Simulation summary

compound; symmetry; system; theory; remark; result; measured
MoTi; Pm-3m; -; PET-OMat-S (machine-learned potential); -; E_form -0.03 eV/atom; -
trigonal FeSc₅Po₆; #162; -; HSE06; not the ground state; maximum local spin moment 2.918 μB; -
rhombohedral LaBaTe₂; #166; +2% biaxial strain in the (0001) plane; r2SCAN; -; "average DOS within approximately ±0.2 eV of the Fermi level 0.540 states/eV per atom; Fermi velocity averaged over the Fermi surface 4.989 10⁵ m/s; strain-induced change in total energy 5.306 meV atom⁻¹; average in-plane stress (tensile positive) 1.089 GPa"; -
monoclinic ordered Sn₀.₅Si₀.₁₂₅Ge₀.₃₇₅; #8; -; r2SCAN; without LO-TO splitting; highest optical phonon frequency at Γ 357 cm^-1; -
wurtzite GaP; -; -; PBEsol; -; cell volume per atom 20.1 Å³ per atom; GaP (F-43m): volume = 20.24 Å³/atom (diffraction)
tetragonal GaAgGeSe₄; #82; -; HISS; -; computed direct band gap 2.615 eV; Ag0.5Ga0.5Ge0.5Se2 (alloy, I-42d): band gap = 2.01 eV (UV-Vis diffuse reflectance)
BaSrAg; I4mm; -; PBEsol; doubtful; Fermi velocity averaged over the Fermi surface 3.490 10⁵ m/s; -
rhombohedral FeVF₆; #148; -2% biaxial strain in the (0001) plane; r2SCAN; without LO-TO splitting; highest optical phonon frequency at Γ 548 cm^-1; -
rocksaline MoMgN₂; -; -2% uniaxial strain along [0001]; PET-OMat-S (machine-learned potential); -; "Tr(κL)/3 at 300 K 57.61 W/mK; lattice thermal conductivity perpendicular to the c axis at 300 K 70.49 W/mK; κL,c(300 K) 31.87 W/mK; direction-averaged lattice contribution to the thermal conductivity at 300 K with every element isotopically pure 71.17 W/mK"; -
β-PtO₂; #58; -4.5% uniaxial strain along [001], other dimensions held; HSE06; without LO-TO splitting; highest optical phonon frequency at Γ 808 cm^-1; unstrained PtO2 (α, P-3m1): highest zone-centre phonon = 560 cm⁻¹ (Eg, highest of Raman-active modes only, Raman scattering)
beta-Si₃N₄; #176; -; r2SCAN; -; E_form -1.28 eV/atom; formation enthalpy = -828 kJ/mol (powder, 298.15 K, fluorine combustion calorimetry)
cubic BAs; -; +3% uniaxial strain along [001], other dimensions held; HSE06; -; "computed direct band gap 3.916 eV; strain-induced change in total energy 11.02 meV atom⁻¹; uniaxial stress (+ tensile, − compressive) 8.562 GPa"; unstrained BAs (F-43m): smallest direct gap = 4.12 eV (298 K, ellipsometry)
NaLiScMnSe4; P2/m; -; r2SCAN; -; "average distance from Li to its 6 nearest neighbors 2.892 angstrom; average distance from Na to its 6 nearest neighbors 2.873 angstrom"; -
AgIrS2; R-3m; -; r2SCAN; -; direction-averaged hole mass mh (harmonic mean) 0.922 mₑ; -
double perovskite Ba2ScNbO6; Fm-3m; -; r2SCAN; -; cell volume per atom 14.0 Å³ per atom; -
cubic InCuSc; #216; -; PBEsol; -; cell volume per atom 19.8 Å³ per atom; -
hexagonal Al₂Cr; #191; -; r2SCAN; -; "average DOS within approximately ±0.2 eV of the Fermi level 0.606 states/eV per atom; Fermi velocity averaged over the Fermi surface 2.672 10⁵ m/s"; -
face-centered cubic Pt; -; +1% uniaxial strain along [001]; WC; -; "resistivity–mean free path product in the basal plane 3.449 10⁻¹⁶ Ω m²; ρ0λ along c 3.512 10⁻¹⁶ Ω m²; strain-induced change in total energy 0.924 meV atom⁻¹; uniaxial stress (+ tensile, − compressive) 1.384 GPa"; -
La4C4S3O; Cm; -; LDA; -; direction-averaged hole mass mh (harmonic mean) 2.203 mₑ; -
rhombohedral Cd₂Mg₂KP₃; #166; -; PET-OMat-S (machine-learned potential); without LO-TO splitting; highest optical phonon frequency at Γ 369 cm^-1; -
LaIrAs2; R-3m; -; PBEsol; without LO-TO splitting; highest optical phonon frequency at Γ 220 cm^-1; -
orthorhombic LaIBr₂; #36; -; r2SCAN+D3(BJ); without LO-TO splitting; highest optical phonon frequency at Γ 166 cm^-1; -
monoclinic MoLaN₃; #11; -; PET-OMAD-S (machine-learned potential); -; highest phonon frequency at q = 0 for the cell used in the calculation 891.8 cm^-1; -
tetragonal CaLiN; #131; -; r2SCAN; -; E_form -0.79 eV/atom; CaLiN (Pnma): formation enthalpy = -217 kJ/mol (powder, high-temperature oxide melt drop solution calorimetry)